First-principles data

Task: estimate the r²SCAN+rVV10 result for SrLa3AlTe3 (strontium lanthanum aluminum telluride) [Pm-3m, no. 221].
Answer: calculated band-gap energy 0.00 eV

Task: estimate the r²SCAN+rVV10 result for TiSiSe [I4/mmm, no. 139].
Answer: calculated band-gap energy 0.00 eV

Q: What does Quantum ESPRESSO (PBE, equivalent core) give for the H3CO–Si(O)(O)–O–Si–OH surface dimer?
A: The ΔBE(Si 2p, right atom) is 1.98 eV.

Task: estimate the DFT-PBE result for the (210) surface of BaPt [Pm-3m].
Answer: E_surf 0.57 J/m2

Task: estimate the r²SCAN+rVV10 result for a (0001)-oriented surface of Ba3NiGa intermetallic [P-6m2, no. 187] (spin-paired calculation).
Answer: E_surf 0.35 J/m2

Q: What does DFT-r2SCAN give for LaOs2B2 [Fddd]?
A: The mass density is 11.69 g/cm^3, the ΔE vs. competing phases is -69 meV/atom, the atomisation energy per atom is 6.99 eV per atom and the DOS at the Fermi level is 0.31 per eV per atom.

Task: estimate the VASP (PBEsol with hybrid band edges) result for a solid solution of 40 mol% BAs in BP, Be-doped at a level of 10^18.5 cm⁻³, grown under hydrogen (10^−3 bar, 900 °C, anion share 0.25) and thermally annealed at 575 °C (remark: an upper limit).
Answer: log10 of the compensating charge concentration in cm⁻³ 12

Q: What does DFT-r2SCAN give for Cs2Mg2Mo3O12 (cesium magnesium molybdenum oxide) [P213, no. 198]?
A: The ΔHf is -2.45 eV per atom.

Q: What does DFT-PBE give for hydrogen in palladium with 200 vacancies per million lattice sites at 25 °C under an applied +0.6 GPa (remark: positive pressure is hydrostatic tension)?
A: The diffusion barrier is 0.246 eV and the Eb of the trap is 0.148 eV.

Task: estimate the r²SCAN+rVV10 result for KNaZn2P2 (potassium sodium zinc phosphide) [P-3m1, no. 164].
Answer: mass density 3.29 g/cm^3, ΔE vs. competing phases -1 meV/atom and atomisation energy per atom 2.65 eV per atom

Q: What does VASP (PBEsol with hybrid band edges) give for WS2, doped with 10^20.46 cm⁻³ Nb, grown at 775 °C with anion share 1 (remark: an upper limit)?
A: The log10 of the compensating charge concentration in cm⁻³ is 12.

Task: estimate the VASP (PBEsol) result for beryllium-doped GaP with a dopant concentration of 10^17.25 cm⁻³, grown at 850 °C and anion share 0.2 (remark: an upper limit).
Answer: log10 of the compensating charge concentration in cm⁻³ 12

Task: estimate the DFT-r2SCAN result for Cs6LaScAs4O16 [P2/m, no. 10].
Answer: calculated band-gap energy 4.64 eV

Q: What does HSE06 (33% exact exchange in cubic BN) defect energies in mass action give for beryllium-doped BAs with a dopant concentration of 10^18.73 cm⁻³, grown at 900 °C and anion share 0.5?
A: The decimal logarithm of the hole number density per cubic centimetre is 18.73, the log₁₀(solubility/cm⁻³) is 19.02 and the thermodynamic supersaturation is -0.138 eV.

Q: What does r²SCAN+rVV10 give for AuPb2 intermetallic [P63mc, no. 186]?
A: The calculated band-gap energy is 0.00 eV.
Experimentally, AuPb2 (I4/mcm) has a band gap of 0 eV (a metal, no gap).

Task: estimate the DFT-r2SCAN result for a (0 0 1)-oriented surface of CsAu2Sn2 intermetallic [I4/mmm, no. 139] (another cut of the same face) (remark: perhaps lowered by a distortion).
Answer: E_surf 0.35 J/m2

Task: estimate the DFT-r2SCAN result for RbYNi4As4 [P4/nmm].
Answer: ΔHf -0.62 eV per atom

Q: What does DFT-r2SCAN give for CsRh2Ge2 [I4/mmm]?
A: The average volume per atom is 25.2 Å3/atom.

Task: estimate the DFT-r2SCAN result for Lu2HfO5 (lutetium hafnium oxide) [Imm2, no. 44].
Answer: calculated band-gap energy 3.71 eV

Q: What does DFT-r2SCAN give for ZnAlF5 [Immm]?
A: The magnetic moment is 0.00 μB per atom.

Q: What does DFT-r2SCAN give for Cs4Mo3O12H2 [P1, no. 1]?
A: The average volume per atom is 20.1 Å3/atom.

Task: estimate the DFT code (PBE-D3) result for the GaIn[Ir(CN)6]2 framework.
Answer: bulk modulus of elasticity 38.1 GPa, H2O binding energy 31.8 kJ mol⁻¹ and mass density 2.55 g/cm^3

Task: estimate the DFT-r2SCAN result for ErRhGe (erbium rhodium germanide) [Pnma, no. 62].
Answer: average volume per atom 18.2 Å3/atom

Task: estimate the DFT-r2SCAN result for Zr2FeCo intermetallic [Fm-3m, no. 225].
Answer: average volume per atom 16.4 Å3/atom